LDA run on orthorhombic Zn6S5Se (C222, #21) (remark: doubtful: it includes the strain energy of another functional's geometry) finished: formation energy per atom = -0.85 eV/atom
GGA-PBEsol run on CdZn3SeTe3 (Amm2), +1% biaxial strain in the (010) plane finished: strain energy per atom = 1.587 meV/atom, mean biaxial stress (tension positive) = 0.904 GPa
r²SCAN run on In3Ga2B2P7 (R3m) (remark: doubtful: the gap is so narrow that the bands may be crossed or inverted) finished: calculated min. direct gap = 0.042 eV
AM05 run on tetragonal Y2GaAlN4 (I-4, #82), using the In2GaAlN4 cell parameters (remark: doubtful) finished: reciprocal of the direction-averaged inverse hole effective mass = 1.674 m0
PET-OMAD-S (machine-learned potential) run on rhombohedral BaZnBiBr (R-3m, #166) finished: G_Hill = 10.07 GPa, Hill Young's modulus EH = 26.77 GPa, c11 = 52.09 GPa, c12 = 21.80 GPa, c13 = 22.03 GPa, c33 = 23.43 GPa
AM05 run on Pd9MgZn2 (P-3m1) finished: formation energy per atom = -0.35 eV/atom
rMS-RPBEl run on cubic Ta3Ru (Pm-3n, #223) finished: N(E) within ~0.2 eV of EF = 0.623 states/eV per atom
GGA-PBEsol run on trigonal In2AlNAs2 (P3m1, #156) finished: lowest q = 0 optical phonon frequency ν_opt (minus sign if imaginary) = 45.16 cm-1
rigid-ion Morse (force field) run on gittinsite (CaZrSi2O7) finished: V/N = 12.6 Å³/atom [observed: volume 12.38 Å³/atom (diffraction)]
HSE03 run on monoclinic Sc3AsS2Se4 (Cm, #8) finished: calculated band gap = 1.31 eV
r²SCAN-L run on zinc-blende InSb (F-43m) finished: V/N = 35.4 Å³/atom [observed: volume 34.12 Å³/atom (diffraction)]
GGA-PBEsol run on rocksalt InAs finished: volumetric mass density = 6.979 g/cc, average nearest-neighbor distance ⟨dNN⟩ = 2.826 Å, cell length a = 5.652 Å, average distance from the As site to its 6 nearest neighbors = 2.826 Å [observed: InAs (F-43m): density 5.66 g/cm³ (300 K)]